GGA-PBE run on Sn2S3Se, sheet (remark: doubtful) finished: ionization energy = 6.57 eV
GGA-PBEsol run on YInN₂ (space group P3m1) finished: calculated smallest direct gap = 0.749 eV
LAK run on cesium auride (space group Pm3̄m) finished: volume = 42.2 Å³ per atom; vs experiment: volume = 38.71 Å³/atom (diffraction)
GGA-PBEsol run on rock-salt NaF (space group Fm-3m), -0.75% biaxial strain in the (111) plane finished: volume = 12.3 Å³ per atom; vs experiment: unstrained NaF (Fm-3m): volume = 12.49 Å³/atom (341 K, diffraction)
rev-vdW-DF2 run on NbPBr (space group P-6m2) (remark: doubtful) finished: density of states within about 0.2 eV of the Fermi level = 0.409 states/eV per atom
DFT-LDA run on NaLaZn₂Cd₂P₄ (space group Pm), under uniaxial strain of +3% in the [010] direction finished: calculated band gap = 0.49 eV
GGA-PBEsol run on W₆AlSiC₄ (space group P6̄m2), under uniaxial strain of +2% in the [11̄00] direction finished: density of states within about 0.4 eV of the Fermi level = 0.595 states/eV per atom, energy relative to the unstrained cell = 4.347 meV/atom, uniaxial stress, positive in tension = 5.797 GPa
DFT-LDA run on Cs₂LiLuCl₆ (space group R3̄m), under uniaxial strain of +1.2% in the [112̄0] direction finished: lattice constant c = 35.31 Å, density = 4.209 g/cm³, mean distance to the nearest neighbour = 2.686 Å, shortest distance from Cl to its first shell of neighbours = 2.410 Å, longest distance from Cl to its first shell of neighbours = 2.607 Å, mean transverse strain = -0.340 %
PW91 run on InGa₂As₃ (space group Imm2) finished: calculated band gap = 0.00 eV
PET-OMat-S (machine-learned potential) run on zinc silicate phase II finished: volume = 11.8 Å³ per atom; vs experiment: Zn2SiO4 (R-3): volume = 12.46 Å³/atom (diffraction)
MACE-MPA-0 (machine-learned potential) run on B2 CoFe (space group Pm-3m) finished: longitudinal speed of sound in a polycrystal = 6.649 km/s, transverse speed of sound in a polycrystal = 3.698 km/s, elastic Debye temperature = 540.7 K
r2SCAN meta-GGA run on TiRu₃Al₆ (space group Amm2), under 5 GPa finished: longest distance from Al to its first shell of neighbours = 3.076 Å, change in volume = -2.737 %
r2SCAN meta-GGA run on titanium mononitride (space group P6₃/mmc) finished: formation energy = -1.68 eV per atom; vs experiment: TiN (NaCl type, Fm-3m): formation enthalpy = -336 kJ/mol (298 K)
GFN1-xTB (tight binding) run on GeSi4 (space group C2/m), +3% uniaxial strain along [010] finished: calculated band gap = 0.28 eV; vs experiment: Si0.8Ge0.2 (alloy, amorphous): optical gap = 1.62 eV (film, hydrogenated (a-Si1-xGex:H), glow discharge)
rSCAN run on Ta2WMo2 (space group Fmmm), +1.5% biaxial strain in the (001) plane finished: density of states within about 0.2 eV of the Fermi level = 0.555 states/eV per atom, energy relative to the unstrained cell = 8.149 meV/atom, mean in-plane stress, positive in tension = 5.131 GPa
MACE-MPA-0 (machine-learned potential) run on lithium selenate (space group Cmcm) finished: formation energy = -1.54 eV per atom; vs experiment: Li2SeO4 (R-3): formation enthalpy = -1127.7 kJ/mol (single crystal, 298.15 K, solution calorimetry)
r2SCAN meta-GGA run on TiTaNb2Ru4 (space group Amm2) finished: longest distance from Ta to its first shell of neighbours = 3.302 Å
rigid-ion Morse (force field) run on ordered Ba₀.₅Sr₀.₅TiO₃ (space group P4mm), (001)-plane biaxial strain: -1.6% (remark: doubtful) finished: volume = 12.3 Å³ per atom
rev-vdW-DF2 run on ordered MoS₁.₅Se₀.₅ (space group P3m1), uniaxial [11̄00] strain of +3%, laterally clamped finished: calculated band gap = 0.52 eV; vs experiment: MoS1.5Se0.5 (alloy, P63/mmc): optical gap = 1.79 eV (1 layer, photoluminescence)
SevenNet-0 (machine-learned potential) run on TaPtSi (space group F4̄3m), under 16 GPa finished: volume = 16.6 Å³ per atom
GGA-PBE run on Co₃PtSi₄ (space group R3) (remark: without LO-TO splitting) finished: highest zone-center phonon = 403 cm⁻¹
EAM (force field) run on Ti₂PdAu (space group Pmm2), under uniaxial strain of +1.5% in the [001] direction finished: volume = 17.3 Å³ per atom
HSE06@PBE run on reidite (zirconium orthosilicate) (space group I4₁/a), (001)-plane biaxial strain: +0.5% finished: calculated smallest direct gap = 6.372 eV
GGA-PBE run on HfTiSe3Te, sheet (remark: doubtful) finished: work function = 4.93 eV
TPSS run on LuNbSe₄ (space group P6̄m2) (remark: doubtful: it includes the strain energy of another functional's geometry) finished: formation energy = -0.94 eV per atom
GGA-PBEsol run on InSbOF₅ (space group C2/m), under +4.5% shear between [001] and [010] finished: electron effective mass = 0.39 electron masses
MACE-MPA-0 (machine-learned potential) run on KBaSnNbO6 (space group F-43m) finished: shear modulus (Hill average) = 88.89 GPa, Young's modulus (Hill average) = 219.6 GPa, elastic constant C11 = 267.9 GPa, elastic constant C12 = 73.64 GPa, elastic constant C44 = 83.78 GPa, Poisson's ratio (Hill average) = 0.235
MACE-MPA-0+D3(BJ) (machine-learned potential) run on Hg4SeTe3 (space group R3m), +0.5% uniaxial strain along [0001] finished: energy relative to the unstrained cell = 0.128 meV/atom, uniaxial stress, positive in tension = 0.243 GPa
GGA-PBEsol run on Zr₂HF (space group P4̄m2), under 6 GPa finished: volume = 13.6 Å³ per atom
rev-vdW-DF2 run on WReTe₄ (space group P6̄m2) finished: volume = 25.7 Å³ per atom
GGA-PBEsol run on Sc₄AlInN₆ (space group C2) finished: calculated band gap = 0.99 eV
MS2 run on ordered Mg₂Hf₀.₅Ti₀.₅S₄ (space group P222₁) finished: formation energy = -1.53 eV per atom